compound & space group & case & theory & remark & result & lab value \\
\hline
FeRhNi2 & F-43m & - & DFT-PBEsol & - & ρ 9.779 g/cm³; average nearest-neighbor distance 2.479 Å; unit-cell edge length a 5.724 Å; ⟨d⟩ from the Rh site to its 8 NNs 2.479 Å & - \\
TaNb2VO10 & Amm2 & -1% isotropic strain within the (100) plane & DFT-PBEsol & - & computed electronic band gap 1.9 eV & - \\
Sn3GeO4 & P21 & - & HSE06@PBE & - & computed min. direct gap 2.222 eV & - \\
ordered Ba0.5Ca0.5F2 & R-3m & +0.75% isotropic strain within the (11-20) plane & DFT-PBEsol & - & me* 0.50 m_0 & - \\
CuCoNi2 & F-43m & - & DFT-PBEsol & - & total magnetic moment per atom 0.7 μ_B/atom & - \\
VGe3 & Pm-3n & uniaxial strain ∥ [111]: +0.8% & SCAN & doubtful & mean atomic volume 16 A^3/atom & - \\
Cu3MnSb2 & P4mm & - & DFT-r2SCAN & doubtful: it includes the strain energy of another functional's geometry & heat of formation 0.0 eV/atom & - \\
Mg4Zr2SnSiN8 & P1 & on the lattice of Mg4Ge2SnSiN8 & HSE06@PBE & - & computed min. direct gap 4.374 eV & - \\
InGa2AlSe6 & R3 & +1.6% isotropic strain within the (0001) plane & DFT-PBEsol & - & εzz (z normal to the (0001) plane) -1.240 % & - \\
NbWTi2O8 & Pm & - & PET-OMat-S (machine-learned potential) & - & frequency of the lowest Γ-point optical mode (negative values denote imaginary frequencies) -198.4 cm^-1 & - \\
cubic PbTiO3 & Pm-3m & relaxed from Pm-3m & DFT-PBE & - & ρ 8.080 g/cm³; average nearest-neighbor distance 2.146 Å; unit-cell edge length a 3.964 Å; shortest Pb–X distance (X any atom) 2.803 Å & a = 3.96 Å (cubic perovskite); PbTiO3 (tetragonal, P4mm): density = 7.95 g/cm³ (single crystal, 293 K) \\
Co2Ni2Nb2O9 & P-3c1 & - & DFT-r2SCAN & - & total magnetic moment per atom 0.0 μ_B/atom & - \\
ErVO4 & I-4m2 & - & MACE-MPA-0 (machine-learned potential) & without LO-TO splitting & top zone-centre optical mode 647 cm^-1 & ErVO4 (I41/amd): highest zone-centre phonon = 890 cm⁻¹ (Raman) \\
Cr4OF11 & C2 & - & DFT-r2SCAN & - & total magnetic moment per atom 0.7 μ_B/atom & - \\
ordered Ta0.4Nb0.6C & P-6m2 & - & PET-MAD-S 1.6 (machine-learned potential) & - & frequency of the lowest Γ-point optical mode (negative values denote imaginary frequencies) 32.31 cm^-1 & - \\
ReSSe & P-6m2 & - & DFT (LDA) & - & density of states N(E) averaged over approximately EF ± 0.2 eV 0.863 states/eV per atom & - \\